DFT results

[r²SCAN] Cr3W (#225), neutral point defect O_i, supercell size: 32 atoms (remark: doubtful: a missing or small moment may come from starting with too little spin, or none): density of states within about 0.4 eV of the Fermi level = 0.718 states/eV per atom
[r²SCAN+SOC] CHf2N2Nb (#107), (100) face, 9.5 Å slab: work function = 3.33 eV
[LDA] SrIrIn2, (001) film, about 8 Å thick, with Ga for the outermost In: density of states within about 0.2 eV of the Fermi level = 0.456 states/eV per atom
[r²SCAN+SOC] BaAsF (Cmcm) (remark: doubtful): density of states within about 0.2 eV of the Fermi level = 0.163 states/eV per atom
[LDA] vacancy-ordered double perovskite cesium hexabromotellurate(IV), (111) face, 18.8 Å slab: theoretical band gap = 2.19 eV; vs experimental value: bulk Cs2TeBr6 (Fm-3m): optical gap = 2.68 eV (powder, UV-visible absorption)
[PET-OMat-S (machine-learned potential)] AlGa2Mg3 (#72) (remark: without LO-TO splitting): highest zone-center phonon frequency = 315 cm-1
[HSE06] LaNi2O4 (C2/c), K substituting for La, 1 in 4: theoretical widest gap near the Fermi level = 1.995 eV, theoretical gap between filled and empty levels = 1.995 eV, net spin moment of the cell = 6 μB, largest spin moment on one atom = 0.854 μB
[r²SCAN+D3(BJ)] BY (#63), (100) face, 3.5 Å slab: work function = 2.68 eV